First-principles data

PBE gives tetragonal HfZr₇N₈ [I4/mmm, No. 139] (uniaxial strain ε = -1% along [100]) an electronic DOS in a window of about ±0.4 eV centered on the Fermi energy of 0.319 states/eV per atom, a strain energy per atom of 2.154 meV atom⁻¹ and a stress along the uniaxial loading direction (positive for tension) of -5.576 GPa.
PBE predicts that monoclinic SnGe [P2, No. 3] has an electronic DOS in a window of about ±0.4 eV centered on the Fermi energy of 0.401 states/eV per atom.
r2SCAN predicts that Ga5AlN4P2 [P3m1] has an electronic DOS in a window of about ±0.4 eV centered on the Fermi energy of 0.053 states/eV per atom.
rVV10 predicts that TaVSn2S6TeSe [P3m1] (+0.8% biaxial strain in the (0001) plane) has an electronic DOS in a window of about ±0.4 eV centered on the Fermi energy of 0.411 states/eV per atom, a spin polarization near E_F of 38.77 %, a largest on-site spin moment of 1.173 μ_B, a strain energy per atom of 1.276 meV atom⁻¹ and a mean in-plane stress (negative in compression) of 1.041 GPa.
PBE gives orthorhombic elemental gallium [Cmce, No. 64] an electronic DOS in a window of about ±0.4 eV centered on the Fermi energy of 0.226 states/eV per atom.
vdW-DF-cx predicts that β′-AuZn has an electronic DOS in a window of about ±0.4 eV centered on the Fermi energy of 0.223 states/eV per atom.
revPBE predicts that rhombohedral Li₂Ti₃NbO₈ [R3̄m, No. 166] has an electronic DOS in a window of about ±0.4 eV centered on the Fermi energy of 0.427 states/eV per atom.
PBEsol predicts that rhombohedral Li₂Mn₃GaO₈ [R3̄m, No. 166] has an electronic DOS in a window of about ±0.4 eV centered on the Fermi energy of 0.247 states/eV per atom, a spin polarization near E_F of -95.48 % and a largest on-site spin moment of 2.508 μ_B.
LDA predicts that hexagonal HfZrTiN₃ [P6̄m2, No. 187] (+1% biaxial strain parallel to (0001), zero out-of-plane strain) has an electronic DOS in a window of about ±0.4 eV centered on the Fermi energy of 0.300 states/eV per atom.
PBEsol predicts that a nanosheet of titanium(IV) telluride has an electronic DOS in a window of about ±0.4 eV centered on the Fermi energy of 0.491 states/eV per atom.
LDA gives orthorhombic HfNb₂TiO₈ [Cmm2, No. 35] (biaxially strained by +4.5% in the (010) plane) (remark: doubtful: the average over energy may be far from the value at the Fermi level itself, and can even change the other way) an electronic DOS in a window of about ±0.4 eV centered on the Fermi energy of 0.522 states/eV per atom.
r2SCAN gives TaIrO4 [Pmmm] (remark: doubtful: the average over energy may be far from the value at the Fermi level itself, and can even change the other way) an electronic DOS in a window of about ±0.4 eV centered on the Fermi energy of 0.347 states/eV per atom.
PBEsol predicts that monoclinic Cs₄V₂S₅ [Cm, No. 8] (biaxially strained by -1.6% in the (010) plane) (remark: doubtful) has an electronic DOS in a window of about ±0.4 eV centered on the Fermi energy of 0.363 states/eV per atom and a spin polarization near E_F of 91.45 %.
GFN1-xTB (tight binding) gives MgTi2O4 [Fd-3m] an electronic DOS in a window of about ±0.4 eV centered on the Fermi energy of 0.941 states/eV per atom.
PBEsol gives HfVN2 [P4/mmm] (no spin) an electronic DOS in a window of about ±0.4 eV centered on the Fermi energy of 0.721 states/eV per atom and a total energy referenced to the ferromagnetically initialised calculation of 9.77 meV per V atom.
LDA gives trigonal Fe₃Co₄Ni₂Si₃ [P3̄m1, No. 164] (remark: doubtful: the average over energy may be far from the value at the Fermi level itself, and can even change the other way) an electronic DOS in a window of about ±0.4 eV centered on the Fermi energy of 1.014 states/eV per atom.
r2SCAN predicts that spinel Co2TiO4 [Fd-3m] has an electronic DOS in a window of about ±0.4 eV centered on the Fermi energy of 0.522 states/eV per atom, a spin polarization near E_F of -99.97 % and a largest on-site spin moment of 2.642 μ_B. When Co2TiO4 (alloy, Fd-3m) is measured, the ordered moment is 2.11 μB (for Co, 1.6 K, neutron powder diffraction).
PBEsol gives Ta3Co8Al [R3m] an electronic DOS in a window of about ±0.4 eV centered on the Fermi energy of 1.281 states/eV per atom, a spin polarization near E_F of -13.14 % and a largest on-site spin moment of 0.329 μ_B.
PBEsol predicts that monoclinic HfWO₄ [Pc, No. 7] (+2.25% shear deformation between [001] and [010]) (remark: doubtful: the average over energy may be far from the value at the Fermi level itself, and can even change the other way) has an electronic DOS in a window of about ±0.4 eV centered on the Fermi energy of 0.341 states/eV per atom.
r2SCAN predicts that orthorhombic nickel monosilicide [Pnma, No. 62] (in the TiSi lattice) has an electronic DOS in a window of about ±0.4 eV centered on the Fermi energy of 0.541 states/eV per atom.
r2SCAN predicts that AuCu3Sn4 [C2] (-0.5% biaxial strain in the (001) plane) has an electronic DOS in a window of about ±0.4 eV centered on the Fermi energy of 0.314 states/eV per atom, a strain energy per atom of 0.443 meV atom⁻¹ and a mean in-plane stress (negative in compression) of -0.732 GPa.
PBE predicts that orthorhombic TaNbW₂Si₈ [Cmmm, No. 65] (50% unlike-species pairs, Cmmm ordering) has an electronic DOS in a window of about ±0.4 eV centered on the Fermi energy of 0.245 states/eV per atom.
PBEsol gives monoclinic Hg₄Cr₂As₃I₃ [Pm, No. 6] (biaxially strained by +1.5% in the (100) plane) an electronic DOS in a window of about ±0.4 eV centered on the Fermi energy of 0.240 states/eV per atom, a spin polarization near E_F of 68.60 %, a largest on-site spin moment of 3.767 μ_B, a strain energy per atom of 1.340 meV atom⁻¹ and a mean in-plane stress (negative in compression) of 0.572 GPa.
AM05 gives monoclinic Ta₂NbWO₈ [C2/m, No. 12] (biaxially strained by -1.2% in the (001) plane) an electronic DOS in a window of about ±0.4 eV centered on the Fermi energy of 0.434 states/eV per atom.